Ir4Pt4CuNi5 (space group P-1) by PET-OMat-S (machine-learned potential) → average volume per atom 13.4 Å³/atom
MgNiN (space group P4/mmm) by PET-OMat-S (machine-learned potential) → average volume per atom 11.7 Å³/atom
V9Ir (space group C2/m) by MACE-MPA-0 (machine-learned potential) → average volume per atom 13.5 Å³/atom
Sr4PSbICl (space group P2/m) by TM → average volume per atom 34.7 Å³/atom
Ga3S4 (space group C2/m) by rev-vdW-DF2 → average volume per atom 18.7 Å³/atom
Ag4Zn4Al3GaTe12 (space group P1) by DFT (PBEsol) → average volume per atom 29.3 Å³/atom
Ti6CuTe2 (space group P-62m) by DFT (r2SCAN) → average volume per atom 17.6 Å³/atom
half-Heusler ZrNiBi by PET-OMat-S (machine-learned potential) → average volume per atom 20.6 Å³/atom
Au2AgZn4 (space group R-3m) by DFT (PBEsol) → average volume per atom 16.3 Å³/atom
Fe2PdNi2 (space group P4/mbm) by EAM (force field) → average volume per atom 12.3 Å³/atom
rock-salt NbC (space group Fm-3m) by DFT (r2SCAN) → average volume per atom 11.4 Å³/atom [observed: volume 11.16 Å³/atom (diffraction)]
yttrium sesquiselenide (space group C2/c) by hybrid DFT (HSE06) → average volume per atom 28.8 Å³/atom
La8Al2Ge (space group C2/m) by PET-OMAD-S (machine-learned potential) → average volume per atom 29.0 Å³/atom
La2AlGaO6 (space group P2_1/c) by DFT (r2SCAN) → average volume per atom 11.3 Å³/atom
Ti2Nb4Ni9 (space group Cm) by MACE-MPA-0 (machine-learned potential) → average volume per atom 13.5 Å³/atom
NdBr3 (space group Cmcm) by rVV10 → average volume per atom 30.1 Å³/atom